Compound & Symmetry & Case & experiment & Theory & Remark & Result \\
\hline
Bi2Se3 & R-3m & - & volume 28.38 Å³/atom (diffraction) & PET-OMAD-S (machine-learned potential) & - & volume 26.6 Å³ per atom \\
Sn5C4O & Immm & +3% biaxial (001) strain at constant perpendicular cell length & - & DFT (r2SCAN) & doubtful & energy relative to the unstrained cell 27.02 meV/atom \\